{"formula": "Au6Ba2SiGe", "sg": "P4mm", "case": "at 8 gigapascals", "xc": "r²SCAN", "average volume per atom [Å^3/atom]": 21.2}
{"formula": "ZnSrO2", "sg": "R-3m", "case": "biaxially strained by -2% in the (10-10) plane", "xc": "r²SCAN", "average volume per atom [Å^3/atom]": 18.5, "expt.": "unstrained ZnSrO2 (Pnma): volume = 13.90 Å³/atom (diffraction)"}
{"formula": "double perovskite Ba2ScTaO6", "sg": "Fm-3m", "xc": "HSE06", "theoretical Eg [eV]": 4.67, "expt.": "band gap = 4.66 eV (powder, diffuse reflectance)"}
{"formula": "MgHF", "sg": "Pmn21", "xc": "LAK", "photon energy at which the absorption coefficient reaches 10 μm⁻¹ [eV]": 6.445, "R at 589 nm [%]": 4.947, "RI at 589 nm": 1.572, "optical extinction coefficient at a wavelength of 589 nm": 0.000, "RI at 193 nm": 2.173, "optical extinction coefficient at a wavelength of 193 nm": 0.122}